Computed values

Within PBEsol, ordered Al0.5In0.5GaS3 (space group No. 146) is found to have a volume of 18.8 Å³/atom.
The (010) surface of ordered Ga0.6Al0.4P0.8As0.2 (space group No. 8) (5.8 Å film) was studied in PBEsol, where its ionization potential equals 5.44 eV.
Within SCAN, ordered Sn0.5Ge0.5Si2N4 (space group No. 6) is found to have a computed widest gap near the Fermi level of 2.977 eV and a computed gap between filled and empty levels of 2.977 eV.
Within PBE, the point defect Ga_Si (10-fold site) in CoNiSi4 (space group No. 59) (1 in 16) is found to have a density of states within about 0.4 eV of the Fermi level of 0.230 states/eV per atom.
The (010) surface of ordered Ga0.5Al0.5N (space group No. 26) (16.5 Å film) was studied in MACE-MPA-0 (machine-learned potential), where its surface energy equals 1.56 J/m2.
Within LDA, the (11-20) surface of w-BN (3.8 Å film) is found to have an electron affinity of 4.39 eV. Experiment gives BN (cubic, F-43m) an electron affinity of -0.3 eV.
Within PBE, the (100) surface of VTaO4 (space group No. 65) (9.9 Å film) is found to have a mean distance to the nearest neighbour of 1.931 Å, a distance between the film's outermost nuclei of 8.975 Å and a shortest distance between two atoms of 1.806 Å.
The point defect Nb_Ti (next to 2 C and 4 N) in Ti2CN (space group No. 123) (1 in 16) was studied in PBE, where its substitution energy equals 1.11 eV.
Within PBE, the point defect Al_Zn (6-fold site) in Zn2Mn3O8 (space group No. 186) (1 in 4) is found to have a net spin moment of the cell of 17 μB and a largest spin moment on one atom of 2.767 μB.
The neutral point defect V_N (site 3 of 6) in In2GaAl3N6 (space group No. 8) (36-atom cell) was studied in PBEsol, where its mean outward shift of the defect site's first shell of neighbours equals 0.010 Å and its largest shift of a host atom equals 0.102 Å.
Within HSE03, the (110) surface of NaCl-type SnSe (10.5 Å film) is found to have a computed band gap of 0.00 eV. In experiments on bulk SnSe (orthorhombic Pnma layered), the band gap is 0.83 eV (295 K, near-infrared absorption spectroscopy).
ordered PbGe0.5Si4.5C6 (space group No. 156) was studied in PW91 (remark: doubtful: it includes the strain energy of another functional's geometry), where its formation energy equals 0.17 eV/atom.
Within PBE, the neutral point defect Ga_Te in a sheet of GaTe (36-atom cell) (remark: doubtful) is found to have a net spin moment of the cell of 1 μB.
Within r2SCAN, the neutral point defect C_i in Ti3NbN4 (space group No. 123) (32-atom cell, from the pure elements) (remark: doubtful: it includes the strain energy of another functional's geometry) is found to have a formation energy of 5.06 eV.
A slab model of the (10-10) surface of CaMg2 (about 11 Å thick, with Sr for the outermost Ca) was studied in PBEsol, where its mean distance to the nearest neighbour equals 3.211 Å, its height between the outermost atoms equals 9.364 Å and its distance from a replaced site to the nearest atom of the rest of the film equals 3.541 Å.
An ultrathin sheet of Ge4NF4Cl (space group No. 8) (2 layers) was studied in LDA (remark: doubtful), where its electron effective mass equals 5.42 m_e.